First-principles data

HfZrSiGeO8 (No. 119), +1.5% uniaxial deformation along [110] by PBE → V/N 12 Å3/atom
Cu2InAlSe4 (No. 164) by SevenNet-l3i5 (machine-learned potential) → V/N 25 Å3/atom
YTiSO6 (No. 149) by MACE-MPA-0 (machine-learned potential) → V/N 11 Å3/atom
PbHgSe2 (No. 115) by PBEsol+D3(BJ) → V/N 33 Å3/atom
InGa3AlSb5 (No. 44) by PBE → V/N 31 Å3/atom
ordered GaP0.5As0.5 (No. 156), -3% (0001) biaxial strain by LDA → V/N 20 Å3/atom
MgAg2Cd (Fm-3m) by LDA → V/N 17 Å3/atom [measured: volume 18.29 Å³/atom (diffraction)]
Fe9Rh3B4 (No. 6) by PBE → V/N 10 Å3/atom
Si2CGe (No. 8), +2% (010) biaxial strain by PBEsol → V/N 15 Å3/atom
W3MoS3Se5 (No. 156) by PBE+D3(BJ) → V/N 19 Å3/atom
SnGeSi2O8 (No. 10), +2.4% (001) biaxial strain by rigid-ion Morse (force field) → V/N 10 Å3/atom
Co3Ni4Cu (No. 10) by EAM (force field) → V/N 11 Å3/atom
Hg2TeS (R-3m) by PET-OMat-S (machine-learned potential) → V/N 25 Å3/atom
Hf4WSi5 (No. 166) by PW91 → V/N 19 Å3/atom
Tm4Tb2Ni2Ga (No. 71) by PBE → V/N 24 Å3/atom
spinel Ni3O4 by PBE+U → V/N 9 Å3/atom
K2PbNiAs2 (Cmce) by PBE → V/N 28 Å3/atom
Cd4SSeTe2 (No. 6), 2 GPa by PET-MAD-S 1.6 (machine-learned potential) → V/N 30 Å3/atom
LaFe9Ga4C (No. 140) by PBE → V/N 14 Å3/atom
NaCl-type LiH, -3% uniaxial deformation along [110] by r2SCAN → V/N 8 Å3/atom [measured: unstrained LiH (Fm-3m): volume 8.16 Å³/atom (diffraction)]
ZnSiSb2 (No. 156), +3.6% uniaxial deformation along [0001] by PBE → V/N 29 Å3/atom
ScYO3 (R3c), -0.75% uniaxial strain along [0001] by r2SCAN → V/N 13 Å3/atom
ScCo6As4 (No. 187) by PBE → V/N 13 Å3/atom
WReS2Te2 (P-6m2) by PBE+D3(BJ) → V/N 20 Å3/atom